## CuInW2O8 (space group C2/c)
r²SCAN results
theoretical density: 8.06 g/cc
signed distance to the hull of all other phases (positive above): -8 meV atom⁻¹
energy of cohesion: 5.75 eV atom⁻¹

## Ba₃In₂P₄ (space group C2/c, No. 15)
r2SCAN+rVV10 results
bulk elastic modulus: 46 GPa

## Mn3V2O8 (space group Cmce)
r2SCAN+U results
theoretical density: 4.24 g/cc
signed distance to the hull of all other phases (positive above): -18 meV atom⁻¹

## Hg2ZnTe3 (space group Cc)
r2SCANh results
mean atomic volume: 33 Å³/atom

## Pa₂AuAl₃ (space group P6₃/mmc, No. 194)
r²SCAN results
theoretical density: 10.53 g/cc
signed distance to the hull of all other phases (positive above): -46 meV atom⁻¹
energy of cohesion: 4.94 eV atom⁻¹
density of states at the Fermi energy: 0.70 per eV per atom

## Bi₄Te₃Se₃ (space group R3m, No. 160)
r2SCAN+rVV10 results
formation enthalpy: -0.4 eV atom⁻¹

## Co₂GaGe (211) surface (space group Fm3̄m, No. 225)
r²SCAN results
γ_surf: 1.4 J m⁻²

## BaPt2SnBi (space group P21/m), (013) surface
r2SCAN+rVV10 results
vacuum work function: 3.7 eV

## CaGeN₂ (110) surface (space group I4̄2d, No. 122), atoms: as cut
HSE06, as a correction to r2SCAN+rVV10 results
ionization potential from the HSE06 hybrid functional: 5.57 eV
electron affinity χ calculated with HSE06: 1.31 eV

## Ba₃SrSb₂O₉ (space group P1̄, No. 2)
r²SCAN results
theoretical density: 5.99 g/cc
signed distance to the hull of all other phases (positive above): -42 meV atom⁻¹
energy of cohesion: 5.11 eV atom⁻¹

## Nb4AlC3 (space group P63/mmc)
r²SCAN results
mean atomic volume: 13 Å³/atom

## SnGe7 (space group P-43m), interstitial Li
r²SCAN results
binding energy (BE) of one additional Li atom: 0.00 eV
insertion voltage V_ins (one Li atom added): 0.00 V
ΔV on adding one Li atom: 14.1 Å³
total magnetic moment of the cell with one extra Li atom relative to the pristine cell: 0.00 μ_B

## CrB-type tantalum monoboride (010) surface
r²SCAN results
r2SCAN molecular adsorption energy of CH₄: -0.11 eV

## Zr4Pd2N (space group Fd-3m)
r²SCAN results
theoretical density: 8.08 g/cc
energy of cohesion: 6.12 eV atom⁻¹
density of states at the Fermi energy: 0.644 per eV per atom

## Co₂NbGa (space group Fm3̄m, No. 225)
r²SCAN results
magnetic moment: 0.5 μ_B/atom
experiment: saturation moment per atom 0.4475 μB (10 K, magnetization)

## La₃RuGe₃ (space group C2/m, No. 12)
r²SCAN results
formation enthalpy: -0.8 eV atom⁻¹

## NdCo₁₂B₆ (space group R3̄m, No. 166)
r²SCAN results
formation enthalpy: -0.2 eV atom⁻¹

## wolframite-type scandium tantalate
G0W0 for the filled bands (from r2SCAN, with r2SCAN's spin-orbit coupling) results
calculated G₀W₀ quasiparticle band gap: 6.34 eV
upper VB width Wv (G0W0): 4.92 eV
calculated G0W0 band gap minus upper valence band width: 1.42 eV

## Hf2MoIn (space group Fm-3m), (331) surface
r²SCAN results
γ_surf: 2.0 J m⁻²

## B₂AsP (space group I4̄2d, No. 122)
HSE06 results
formation enthalpy: -0.3 eV atom⁻¹

## chalcopyrite ZnSiAs2 (space group I-42d), neutral Si vacancy
r²SCAN results
change in net magnetic moment per vacancy: 0.00 μ_B

## Ca₂HfO₄ (space group Pbam, No. 55)
a calculation of effective masses (r2SCAN on HSE06's structure, without spin-orbit coupling) results
splitting between the spin-up and spin-down conduction band minima: 0.00 eV
energy separation to the next conduction band at the CBM: 0.51 eV
minimum energy spacing between the highest and second-highest valence bands near the band edge: 0.00 eV
hole effective mass in the lightest direction: 1.99 m_0
maximum eigenvalue of the hole effective-mass tensor: 5.24 m_0
splitting between the spin-up and spin-down valence band maxima: 0.00 eV

## TbCoGe (101) surface (space group Pnma, No. 62)
r²SCAN results
remark: on (101), next to Co and Tb
EFS(H₂O dissociation, adjacent fragments, r²SCAN): -2.36 eV

## Sr9Sn3O2 (space group P-3m1)
the study of doping limits (r2SCAN, against HSE06's band edges) results
n-type Fermi-level limit below EC: -0.06 eV
p-type dopability limit above the valence band edge: -0.32 eV